FeCoPtNi (R3m, rhombohedral), (112̄0) face, t_film = 3.9 Å by HSE06 (remark: doubtful: the k-mesh, or the interpolation on it, may be too coarse) -> work function 4.48 eV
K₄HgP₂ (R3̄m, rhombohedral) by r2SCAN -> cell volume per atom 35.8 Å^3/atom; vs lab value: volume 35.78 Å³/atom (diffraction)
HfCoAl2 (Cmcm), (001) surface, 13.2 Å film by HISS -> calculated band gap 0.00 eV
Zr₃RuFe₂ (P4/mmm, tetragonal) by HSE06 -> calculated band gap 0.00 eV
ordered SrBiCuS₂Te₀.₅Se₀.₅ (Amm2, orthorhombic) by MN15 -> calculated band gap 2.93 eV
Ta₃TiC₂Sn₂ (P3m1, trigonal), (112̄0) face, t_film = 4.8 Å by HSE06 -> calculated band gap 0.00 eV
Fe₇GaAl₄ (P3̄m1, trigonal), (101̄0) face, t_film = 7.0 Å by LDA (remark: doubtful: the cells may differ in a second way, such as a distortion that only some of them made, so their differences needn't come from the stated change) -> work function 4.39 eV
Fe₃H₄O₂F₈ (C2/m, monoclinic), neutral Va_{O} center, 34-site supercell by r2SCAN (remark: not the ground state) -> average displacement of first-nearest-neighbor atoms away from the defect site -0.635 Å, greatest distance moved by any host atom 0.670 Å
Sr₂VPO₇ (Cm, monoclinic), Na_{Sr} center, 1 in every 6 substituted by optB88-vdW -> calculated widest gap in the density of states around E_F 3.465 eV, calculated energy gap between occupied and unoccupied states 0.000 eV
LaAgSeTe (P2₁/c, monoclinic), Co_{Ag} center, 25% Co doping by HSE06 -> length of lattice vector a 6.802 Å, unit-cell edge length b 7.976 Å, cell length c 7.853 Å, average of the 5 shortest interatomic distances from the doping site 2.698 Å, per-atom volume change ΔV/V_0 -1.435 %
Sc10Ge3Te3 (P31m), Al substituting for Ge, 1 in 9 by r2SCAN -> DOS near E_F (about ±0.4 eV) 0.754 states/eV per atom
α-magnesium sesquicarbide by PET-MAD-S 1.6 (machine-learned potential) -> cell volume per atom 12.6 Å^3/atom
Ba₃Hf₃As₂P₄ (P1̄, triclinic) by PET-OMat-S (machine-learned potential) -> aggregate shear-wave velocity V_S 2.514 km/s, Debye temperature from elastic constants 282.3 K
MgCeNi₄ (F4̄3m, cubic), Cu_{Ni} center, 1 in every 32 substituted by r2SCAN -> calculated energy gap between occupied and unoccupied states 0.000 eV
ordered CdS₀.₆Se₀.₄ (C2, monoclinic), neutral Va_{S} center (site 2 of 2), 30-atom simulation cell, with respect to the elemental phases by PBEsol -> formation enthalpy 2.71 eV
PdNi₂P (Cmcm, orthorhombic), (0 0 1) face, t_film = 6.5 Å by SCAN+rVV10 -> work function 4.12 eV
Rb₂RhF₆ (P3̄m1, trigonal) by vdW-DF2 -> maximum local spin moment 0.693 μ_B
Sr₈Bi₄OF₂ (I4/mmm, tetragonal), Sn_{Bi} center (14-fold site), 1 in every 8 substituted by BEEF-vdW (remark: doubtful: the moment doesn't fit the electron count, so bands are partly filled on this k-mesh) -> calculated widest gap in the density of states around E_F 0.587 eV, calculated energy gap between occupied and unoccupied states 0.000 eV
Ni₃AgSn₂Sb (Cm, monoclinic) by GAM -> DOS near E_F (about ±0.2 eV) 0.449 states/eV per atom
VPd₅ (Cmmm, orthorhombic) by vdW-DF-cx -> magnetic moment per atom 0.15 μB/atom
ordered Ta₀.₅Nb₀.₅W (P4/mmm, tetragonal), (1 1 0) face, t_film = 9.1 Å by HSEsol+SOC -> DOS near E_F (about ±0.2 eV) 0.668 states/eV per atom
Sc₆IrCo₅ (Cmmm, orthorhombic), (0 1 0) face, t_film = 13.1 Å by HSE06 -> work function 3.93 eV
ordered Y₂Si₀.₅Ge₀.₅S (I4̄m2, tetragonal), (1 0 0) face, t_film = 5.6 Å by optB88-vdW -> DOS near E_F (about ±0.2 eV) 0.105 states/eV per atom
In₂BiTe (Cmcm, orthorhombic), (0 0 1) face, t_film = 12.4 Å by HSE06 -> ionisation energy 4.25 eV
AgPt₃Cu₂Al₁₀ (Amm2, orthorhombic) by r2SCAN -> cell volume per atom 14.9 Å^3/atom
Ti₄TaV₃C₄ (R3m, rhombohedral) by vdW-DF-C09 -> DOS near E_F (about ±0.4 eV) 0.815 states/eV per atom
RbSnBi (P6₃mc, hexagonal), neutral Oᵢ center, 24-atom simulation cell, with respect to the elemental phases by r²SCAN+D3(BJ) -> formation enthalpy -2.59 eV
La₃CBi (Pm3̄m, cubic) by HSE06 -> isotropic Poisson ratio (VRH) 0.231, polycrystalline P-wave velocity 4.035 km/s, aggregate shear-wave velocity V_S 2.386 km/s, Debye temperature from elastic constants 258.0 K
MgZrAl, (10-10) film, about 14 Å thick (on the ordered crystal's own axes), with Ga for the outermost Al by PBEsol -> calculated band gap 0.00 eV
CaMgAu4In2 (R-3m), (11-20) surface, 9.5 Å film by r2SCAN -> DOS near E_F (about ±0.2 eV) 0.338 states/eV per atom
corundum-type titanium(III) oxide (R3̄c, rhombohedral), Y_{Ti} center, 1 in every 16 substituted by SCAN+rVV10 -> DOS near E_F (about ±0.4 eV) 0.452 states/eV per atom
Sr₂FeO₃ (Immm, orthorhombic), (0 0 1) face, t_film = 12.4 Å by r2SCAN -> magnetic moment per atom 0.66 μB/atom